We ran HSE06@PBE on stishovite (SiO2) in P42/mnm and found that its computed direct band gap is 7.534 eV. Measurements on it find an optical gap of 8.75 eV (single crystal, 290 K, optical absorption threshold).
When a (100)-oriented surface of CuMnAs in P4/nmm (3.5-Å-thick slab) is calculated with GGA-PBE (remark: not the ground state), the electronic density of states near the Fermi level (within about 0.2 eV) is 0.683 states/eV per atom, the electron spin polarization in an energy window around E_F is -11.62 % and the maximum atom-resolved spin moment is 3.028 μB.
We ran GGA-PBE on Cd_In in Ni3InBi in P-6m2 (1 out of 6) and found that its electronic density of states near the Fermi level (within about 0.4 eV) is 0.715 states/eV per atom.
We ran PET-OMAD-S (machine-learned potential) on a (010)-oriented surface of AgCuS in Pnma (5.9-Å-thick slab) and found that its surface energy is 0.3 J/m^2.
When CaYScTe2Se2 in P2/m is calculated with PET-OMat-S+D3(BJ) (machine-learned potential), the bulk modulus B is 42 GPa.
We ran PET-MAD-S 1.6 (machine-learned potential) on a (100)-oriented surface of ZrTiN2 in C2/m (13.3-Å-thick slab) and found that its surface energy is 1.3 J/m^2.
We ran PET-OMat-S (machine-learned potential) on a (110)-oriented surface of Fe2CoNi in Pmmm (6.2-Å-thick slab) and found that its surface energy is 2.1 J/m^2.
We ran r2SCAN+rVV10 on a 2D sheet of In3GaSe3S in Pm (2 layers thick) and found that its electron band mass is 0.18 m0.
When Sn2S3Te in Pmc21 is calculated with PBE+D3(BJ), the ΔH_f is -0.4 eV per atom.
When a (010)-oriented surface of Ta2O5 in Cmmm (19.5-Å-thick slab) is calculated with r2SCAN meta-GGA, the surface energy is 0.8 J/m^2.
When a (10-10)-oriented surface of Ta2ZrN3 in P-62m (13.7-Å-thick slab) is calculated with optB88-vdW, the electronic density of states near the Fermi level (within about 0.2 eV) is 0.357 states/eV per atom.
We ran vdW-DF-cx on the (111) surface of L12 Ni3Fe in Pm-3m (6.1 Å film) and found that its computed electronic band gap is 0.0 eV.
When In2Ga3Sb5 in Imm2 is calculated with r2SCAN meta-GGA, the lattice parameter a is 4.458 Å, the lattice parameter b is 22.33 Å and the unit-cell edge length c is 6.290 Å.
We ran revTPSS on the (010) surface of Sc3InAlN5 in Imm2 (9.0 Å film) and found that its ionisation energy is 3.9 eV.
When a (010)-oriented surface of In2GaP2As in Imm2 (12.2-Å-thick slab) is calculated with HSE06@PBE, the computed direct band gap is 1.687 eV.
We ran GGA-PBE on the (0001) surface of layered hexagonal AlN in P63/mmc (14.6 Å film) and found that its nearest-neighbor distance averaged over all atoms is 1.915 Å, its slab thickness d between the centres of the outermost atoms is 12.67 Å and its minimum distance between any two atoms is 1.914 Å.
When Li_P× in Li2Fe2PAs in P4mm (calculated in a cell of 24 atoms) is calculated with GGA-PBEsol, the electronic density of states near the Fermi level (within about 0.4 eV) is 0.527 states/eV per atom, the electron spin polarization in an energy window around E_F is -28.58 %, the net spin magnetization integrated over the cell is 5.994 μB and the maximum atom-resolved spin moment is 1.753 μB.
When zinc-blende GaP in F-43m is calculated with MACE-MPA-0 (machine-learned potential), the average volume per atom is 21 Å³/atom. Experimentally, GaP (F-43m) has a volume of 20.24 Å³/atom (diffraction).
When a neutral O interstitial in WMoN2 in P63/mmc (32-atom cell, from the pure elements) is calculated with GGA-PBEsol, the formation enthalpy is 2.7 eV.
When Sb_Sn in GeSiCSn in P3m1 (1 out of 9) is calculated with PBE+D3, the electronic density of states near the Fermi level (within about 0.4 eV) is 0.123 states/eV per atom.
We ran GGA-PBEsol on TaNbCN in P-6 and found that its electronic density of states near the Fermi level (within about 0.4 eV) is 0.405 states/eV per atom, its polycrystalline shear modulus in the Voigt-Reuss-Hill approximation is 140.8 GPa, its Young's modulus E in the Hill approximation is 363.8 GPa, its elastic modulus C11 is 445.9 GPa, its elastic modulus C12 is 231.2 GPa and its elastic modulus C13 is 163.4 GPa.
We ran PBE+D3(BJ) on a 2D sheet of PdTaNbS6 in Cm (1-layer-thick film) and found that its ΔH_f is -0.8 eV per atom.
We ran r2SCAN+rVV10+SOC on Ag2CuSn in Pmm2 and found that its electronic density of states near the Fermi level (within about 0.4 eV) is 0.256 states/eV per atom.
When SnSiGeO6 in P1 is calculated with rigid-ion Morse (force field), the polycrystalline transverse sound velocity is 1.904 km/s and the θ_D^el is 245.4 K.
When a (101)-oriented surface of NiIn2 in I4/mcm (6.3-Å-thick slab) is calculated with r2SCAN meta-GGA (remark: doubtful: it includes the strain energy of another functional's geometry), the surface energy is 0.8 J/m^2.
We ran MACE-MPA-0 (machine-learned potential) on YAl3P4 in Cm and found that its highest Gamma-point phonon wavenumber of the calculated cell is 391.7 cm⁻¹.
When TaNbO5 in Cm is calculated with HSE06@PBE, the computed direct band gap is 4.751 eV.
When Hg_Au in PdAu in R-3m (1 out of 16) is calculated with DFT-LDA, the lattice parameter a is 2.813 Å, the unit-cell edge length c is 13.54 Å, the mean dopant-site bond length (CN = 12) is 2.811 Å and the volumetric strain based on volume per atom is 0.460 %.
When a (010)-oriented surface of brookite (TiO2) (9.2-Å-thick slab) is calculated with r2SCAN meta-GGA, the computed electronic band gap is 3.0 eV. Measurements on bulk TiO2 (brookite, Pbca) find a band gap of 3.2 eV.
We ran rVV10 on V_Sn× (9-fold site) in ferroelectric SnPS3 (calculated in a cell of 40 atoms) and found that its avg. 1NN radial relaxation around the defect (+ outward, − inward) is -0.022 Å and its largest displacement of a host atom is 0.585 Å.
We ran GGA-PBEsol on a (110)-oriented surface of HfZrO4 in I4_1/a (3.6-Å-thick slab) and found that its computed electronic band gap is 3.7 eV.
When AlVRe2 in F-43m is calculated with WC (remark: doubtful: it includes the strain energy of another functional's geometry), the ΔH_mix relative to AlRe3 (Fm-3m) and AlV3 (Fm-3m) is -95.99 meV atom⁻¹.